Computed values

At the LDA level, Ag₃Sn in P6̄m2 (pressure: 10 GPa) shows a mean atomic volume of 16.7 Å^3/atom. In the lab, Ag3Sn (Pmmn) at ambient pressure shows a volume of 18.49 Å³/atom (diffraction).